Simulation summary

YScTaNbO8 (P2), +3% uniaxial strain along [100]; MACE-MPA-0 (machine-learned potential); atomic volume 12.7 A^3/atom
CmSi2 (I41/amd); DFT-r2SCAN; atomic volume 19.5 A^3/atom
1T-TaS2 (P-3m1); DFT (LDA); atomic volume 17.9 A^3/atom; vs measured: TaS2 (Fmm2): volume = 35.06 Å³/atom (diffraction)
Sr2ScAuO6 (Fm-3m), at 9 GPa; SCAN; atomic volume 12.3 A^3/atom
ruthenium tetroxide (C2/c), -2% biaxial strain in the (001) plane; r²SCAN+D3(BJ); atomic volume 14.1 A^3/atom
In3NP2 (P3m1), -1.6% biaxial strain in the (0001) plane; DFT-r2SCAN; atomic volume 21.7 A^3/atom
U2NBiTe2 (P-4m2); rVV10; atomic volume 26.3 A^3/atom
CsRbMnCl4Br2 (I-4m2); PET-OMat-S (machine-learned potential); atomic volume 32.4 A^3/atom
MgAgAlSe3 (Cm), Cm order with 57% unlike pairs; DFT-HSE06; atomic volume 25.6 A^3/atom
thallium hexafluoroantimonate (R-3m), started as R-3m; MS1; atomic volume 17.5 A^3/atom
SiGeC2 (P3m1), at 2 GPa; MS0; atomic volume 11.0 A^3/atom
ZrTi3C2Se2 (P3m1); DFT-r2SCAN; atomic volume 14.2 A^3/atom
YCu2BiO2Se2 (Cmm2); MACE-MPA-0 (machine-learned potential); atomic volume 17.4 A^3/atom
Ag5Cu2Au (Pmm2); DFT-PBEsol; atomic volume 15.5 A^3/atom
chalcopyrite magnesium silicon arsenide, -3% biaxial strain in the (100) plane; DFT-HSE06; atomic volume 22.6 A^3/atom
Ag8Al (I4/mmm); DFT-PBEsol; atomic volume 16.5 A^3/atom
LaYCN2O2 (P3m1); DFT-r2SCAN; atomic volume 15.3 A^3/atom
MgIn2SnN4 (Pmm2); PET-MAD-S 1.6 (machine-learned potential); atomic volume 14.1 A^3/atom
Cd2Be4Se3Te3 (P3m1); DFT-PBEsol; atomic volume 23.1 A^3/atom
Cu2SnO4 (C2/m); DFT-r2SCAN; atomic volume 11.8 A^3/atom
Ni3AuC (Pm-3m); SOGGA; atomic volume 10.8 A^3/atom
PbS (R3m); PET-MAD-S 1.6 (machine-learned potential); atomic volume 32.1 A^3/atom; vs measured: PbS (Fm-3m): volume = 25.86 Å³/atom (120 K, diffraction)
ScSb3Se4Te2 (Cm), -2% uniaxial strain along [010]; PET-OMat-S+D3(BJ) (machine-learned potential); atomic volume 27.5 A^3/atom
HfTiAl (P63/mmc); DFT-PBEsol; atomic volume 17.8 A^3/atom